r2SCAN meta-GGA gives tetragonal Sn5N2Se10 (space group I-4) an enthalpy of formation of -0.3 eV atom⁻¹. r2SCAN meta-GGA predicts that orthorhombic Ti3GaB2 (space group Pmmm) has an enthalpy of formation of -0.7 eV atom⁻¹. r²SCANh gives tetragonal ZnBeGe2N4 (space group P-42m) a calculated VBM–CBM gap of 3.5 eV. r2SCAN meta-GGA gives monoclinic Ca(BF4)2 (space group P2_1) a calculated VBM–CBM gap of 9.4 eV. r²SCAN+U predicts that Co2GeO4 (space group Fd-3m) has an enthalpy of formation of -1.6 eV atom⁻¹. r²SCAN+U predicts that monoclinic CoSbOF5 (space group P2/c) has a max. atomic moment of 2.57 μ_B, a μ_0M_s of 0.00 T and a lowest energy among non-FM spin configurations, referenced to FM of -8 meV per magnetic atom. the Hubbard-I limit (on PBEsol, with multiplets scaled to measurement) gives orthorhombic Tm5Al2Si (space group Fmmm) a valency of the f-element ion within the Hubbard-I approximation of 3 and an energy to transfer an electron from the valence band to the f shell (Hubbard-I) of 1.7 eV. r²SCAN+U gives Ba2NiIrO6 (space group P63mc) a theoretical density of 7.55 g/cm³ and a decomposition energy (negative if stable) of 7 meV/atom. DFT (PBE) gives pyrite-type SiN2 a compression modulus of 321 GPa. Experimentally, SiN2 (Pa-3) has a bulk modulus of 354 GPa. r2SCAN meta-GGA predicts that tetragonal LaNiSi (space group I4_1md) has a magnetic moment per atom of 0.0 μB per atom. r²SCAN+D4 gives SbTeF (space group Amm2) an atomic volume of 26 Å3/atom. r²SCAN+U predicts that orthorhombic CuVF8 (space group Cmmm) has a theoretical density of 3.68 g/cm³ and a decomposition energy (negative if stable) of 154 meV/atom.